First-principles data

Calculations on MgSc7In23TcS48 (R3) with DFT (r2SCAN) yield a calculated band gap of 1.30 eV. Calculations on Be13Sb (Fm-3c, no. 226) with DFT (r2SCAN) yield a calculated band gap of 0.00 eV. With hybrid DFT (HSE06), we obtain for Mg3WO6 (R3, no. 146) a calculated band gap of 4.94 eV. Calculations on BaAgCuTe2 (P3m1, no. 156) with HSE06+D3 yield a calculated band gap of 1.77 eV. Measurements on CuTaO3 (R-3c) find a band gap of 2.23 eV (powder, diffuse reflectance). With HSE06 with spin-orbit coupling, we obtain for CuTaO3 (R-3c, no. 167) a calculated band gap of 2.06 eV. With hybrid DFT (HSE06), we obtain for Lu2HfSnS6 (R3) a calculated band gap of 2.09 eV. Calculations on BaSr(O2)2 (C2/m, no. 12) with hybrid DFT (HSE06) yield a calculated band gap of 4.08 eV. Calculations on NaSH (P4/nmm, no. 129) with hybrid DFT (HSE06) yield a calculated band gap of 4.24 eV. Calculations on Sc2Ga4O9 (C2/m, no. 12) with hybrid DFT (HSE06) yield a calculated band gap of 4.74 eV. Calculations on NaAlGeO4 (Pna21, no. 33) with hybrid DFT (HSE06) yield a calculated band gap of 5.78 eV. Calculations on SrSnTe2 (P-3m1, no. 164) with r2SCANh yield a calculated band gap of 1.10 eV. With hybrid DFT (HSE06), we obtain for Na2ZnSnO4 (Pc, no. 7) a calculated band gap of 3.47 eV. With hybrid DFT (HSE06), we obtain for Ca2ZnAlO3(PO4) (P21, no. 4) a calculated band gap of 5.72 eV. With hybrid DFT (HSE06), we obtain for Na6Ca(SO4)4 (C2, no. 5) a calculated band gap of 7.32 eV. With hybrid DFT (HSE06), we obtain for LaAl2As3 (Cmc21, no. 36) a calculated band gap of 1.05 eV. Calculations on LiAgCdSiS4 (I-4, no. 82) with hybrid DFT (HSE06) yield a calculated band gap of 3.16 eV. Calculations on CaYFeNbO6 (P21) with hybrid DFT (HSE06) yield a calculated band gap of 2.49 eV. Calculations on LiMg14InSe2S14 (P4/mmm) with hybrid DFT (HSE06) yield a calculated band gap of 2.62 eV. With r2SCAN+rVV10, we obtain for CuMgZnInTe4 (I-4, no. 82) a calculated band gap of 0.95 eV. With hybrid DFT (HSE06), we obtain for Sc6MoO12 (R-3, no. 148) a calculated band gap of 3.80 eV. With DFT (r2SCAN), we obtain for ScHfSn (P4/nmm) a calculated band gap of 0.00 eV. With hybrid DFT (HSE06), we obtain for Mg2S2Cl3 (P-1, no. 2) a calculated band gap of 3.21 eV. Calculations on Y2MgPtW2O12 (P21) with hybrid DFT (HSE06) yield a calculated band gap of 2.84 eV. With hybrid DFT (HSE06), we obtain for Na2Sr3O4 (R-3m, no. 166) a calculated band gap of 4.73 eV.